Simulation summary

* AlCu2 [No. 139], on the lattice of Ni2Al: r2SCAN (remark: doubtful) bulk modulus 197 GPa
* CaVCrB6 [Imm2], +1.6% biaxial strain in the (001) plane, other dimensions held: HSE12s calculated band gap 0.00 eV
* Ga5N3P2 [No. 160], +1.5% biaxial strain in the (0001) plane: r2SCAN strain normal to the (0001) plane -0.685 %
* GePt6Si2 [No. 69], -0.8% biaxial strain in the (001) plane: PET-OMAD-S (machine-learned potential) energy relative to the unstrained cell 2.123 meV/atom, mean in-plane stress, positive in tension -2.628 GPa
* AuCuGe2La [No. 119]: r2SCAN+SOC density of states within about 0.2 eV of the Fermi level 0.260 states/eV per atom
* B4TaV3 [No. 2]: LDA calculated band gap 0.00 eV
* OSiZr3 [No. 63]: PBEsol volume 16.1 Å³ per atom
* Co2Ga2S5 [No. 194]: HSE06 magnetic moment 0.22 μB per atom
* GeSSe3W [No. 6], on the lattice of SnWSSe3: LDA density of states within about 0.2 eV of the Fermi level 0.214 states/eV per atom
* Cu3Pd5 [No. 123]: PBEsol formation energy -0.08 eV per atom
* HgS3Se2Zn4 [No. 44], +2.4% biaxial strain in the (100) plane, other dimensions held: r2SCAN energy relative to the unstrained cell 11.75 meV/atom, mean in-plane stress, positive in tension 3.515 GPa
* Al4BaS8Sr [No. 21], -2% biaxial strain in the (100) plane: HSE06 volume 23.9 Å³ per atom
* AlGa3N3P [No. 160]: r2SCAN calculated smallest direct gap 0.458 eV
* BMnPb [No. 11], spins up-down-up-down: HSE12s (remark: doubtful: the result may owe much to the strain of another method's geometry) energy relative to the parallel start -155.9 meV per Mn atom
* CuFeO2 [C2/m], +2.4% biaxial strain in the (001) plane: HSEsol largest spin moment on one atom 4.187 μB; vs experiment: unstrained CuFeO2 (C2/m): ordered moment = 4.17 μB (for Fe, 4 K, neutron powder diffraction)
* Co5Ir [No. 123]: HLE17 magnetic moment 1.63 μB per atom